First-principles data

formula, space group, system, measured, method, remark, result
VSi2, -, "(0001)-cut slab, thickness ≈ 11 Å, Mo substituted for the outermost V", -, DFT-PBEsol, doubtful, N(E) within ~0.2 eV of EF 0.584 states/eV per atom
BiSbSTe2, R3m, "ultrathin sheet, 2-layer stack", -, MS2, doubtful, VBM depth below vacuum 4.42 eV
Sr3AsCl3, Pm-3m, "neutral H(i) center, 28-site supercell", -, DFT-PBEsol, -, displacement d_max of the most displaced host atom 0.128 Å
Bi2Te3, -, "Sb(Te) center (6-fold site) in a sheet, site fraction 1/21", -, hybrid DFT (HSE06), -, calculated maximum bandgap in the neighbourhood of the Fermi energy 0.901 eV; calculated electronic gap between occupied and empty levels 0.272 eV; maximum site-projected spin moment 0.209 μB
TiGeO4, Cmmm, "neutral Va(Ti) center, 24-atom simulation cell, with respect to the elemental phases", -, SevenNet-0+D3(BJ) (machine-learned potential), -, energy of formation 14.73 eV
In2ScYN4, R-3m, "Ga(Sc) center, site fraction 1/4", -, optB88-vdW, doubtful: it includes the strain energy of another functional's geometry, substitution energy E_sub 4.57 eV
ordered TiSi0.5Ge0.5, Pmn21, -, -, DFT (LDA), -, N(E) within ~0.2 eV of EF 0.323 states/eV per atom
Pt2SnS2Te3Se, -, ultrathin sheet, -, DFT (r2SCAN), doubtful, E_vac − E_CBM 4.19 eV
NbC, -, "(001)-cut slab, thickness ≈ 11 Å, Mo substituted for the outermost Nb", -, DFT-PBE, -, WF 4.27 eV
In2Y3N5, Immm, -, -, DFT (LDA), doubtful: it includes the strain energy of another functional's geometry, formation energy from the elements -1.26 eV atom⁻¹
ordered Mo0.75W0.25S2, -, ultrathin sheet, -, hybrid DFT (HSE06), -, VBM depth below vacuum 6.25 eV
zinc-blende BP, -, "S(P) center, site fraction 1/27", -, DFT (r2SCAN), -, lattice parameter a 4.530 Å; mean distance between the dopant and its 4 nearest neighbours 1.992 Å; change in average atomic volume -0.102 %
Nb2O5, Pmmn, "(010) surface, 12.9 Å film", Nb2O5 (phase not stated): electron affinity = 4.33 eV, DFT-PBEsol, -, E_vac − E_CBM 4.58 eV
ordered In0.5Ga0.5Se0.75Te0.25, P3m1, "neutral In(Te) center, 32-site supercell", -, optB86b-vdW, -, maximum site-projected spin moment 0.061 μB
WTiSi4 (110) surface, F222, thickness t = 8.0 Å, -, MACE-MPA-0 (machine-learned potential), -, surface energy 2.39 J/m2
Ti3GeO8, Cm, "neutral O vacancy (site 4 of 8), 36-atom cell, from the pure elements", -, optB88-vdW, doubtful: it includes the strain energy of another functional's geometry, energy of formation 4.29 eV
SnGeSi4O12, C222, -, -, MACE-MPA-0 (machine-learned potential), -, volume per atom 15.6 Å³ per atom
WSSe, P-3m1, "sheet, 2 layers", "WSSe (alloy, P63/mmc): optical gap = 1.77 eV (1 layer, micro-photoluminescence peak)", PBE+D3(BJ), -, calculated Eg^dir 1.793 eV
Sn2CdNi, P-3m1, -, -, DFT-PBEsol, -, formation energy from the elements -0.15 eV atom⁻¹
PbCaB4C4, I422, -, -, DFT (r2SCAN), doubtful: it includes the strain energy of another functional's geometry, ΔE_mix vs. I4/mcm CaB2C2 and I4/mcm PbB2C2 16.11 meV atom⁻¹
Ta4CN, P-3m1, "O substituting for C, 1 in 4", -, DFT-PBEsol, doubtful, substitution energy E_sub -1.09 eV
ordered In0.2Ga0.8Sb, Cm, -, -, DFT-PBEsol, -, lattice parameter a 14.51 Å; unit-cell edge length b 4.380 Å; c 10.72 Å; β (conventional cell) 119.5 °
GaSc2N3 (010) surface, Immm, thickness t = 9.0 Å, -, DFT-PBEsol, -, E_vac − E_CBM 3.13 eV
1T-HfS2, -, -, band gap = 1.9 eV, HSE06@PBE, -, calculated band-gap energy 1.75 eV
Ti2HfN3 (110) surface, I4/mmm, thickness t = 6.5 Å, -, DFT-PBEsol, -, average nearest-neighbor distance ⟨dNN⟩ 2.063 Å; film thickness (nucleus to nucleus) 4.540 Å; shortest interatomic distance d_min 1.979 Å
4H-Ag, P63/mmc, "(10-10) surface, 10.2 Å film", -, DFT-PBEsol, doubtful, N(E) within ~0.2 eV of EF 0.331 states/eV per atom
InGaAl4P4As2, C2, -, -, GFN1-xTB (tight binding), -, volume per atom 22.4 Å³ per atom
MgGeFe4O8, F-43m, "neutral O vacancy (next to 1 Ge), 28-atom cell", -, WC, -, N(E) within ~0.4 eV of EF 0.459 states/eV per atom; spin polarization near the Fermi level -70.58 %; net magnetic moment of the simulation cell (spin only) 35.99 μB; maximum site-projected spin moment 3.879 μB
MoWTaN3, P3m1, -, -, DFT-PBE, -, N(E) within ~0.4 eV of EF 0.491 states/eV per atom
Co2Fe (11-20) surface, P-6m2, thickness t = 3.7 Å, -, SevenNet-0 (machine-learned potential), -, surface energy 2.22 J/m2
ordered Ge0.5Si0.5O2, I-4, "Al(Si) center, site fraction 1/5", -, DFT-PBE, -, lattice parameter a 5.080 Å; c 7.636 Å; mean distance between the dopant and its 4 nearest neighbours 1.764 Å; change in average atomic volume 3.288 %
BN, P-6m2, "ultrathin sheet, 4-layer stack", -, GLLB-SC, -, electron effective mass 0.55 mₑ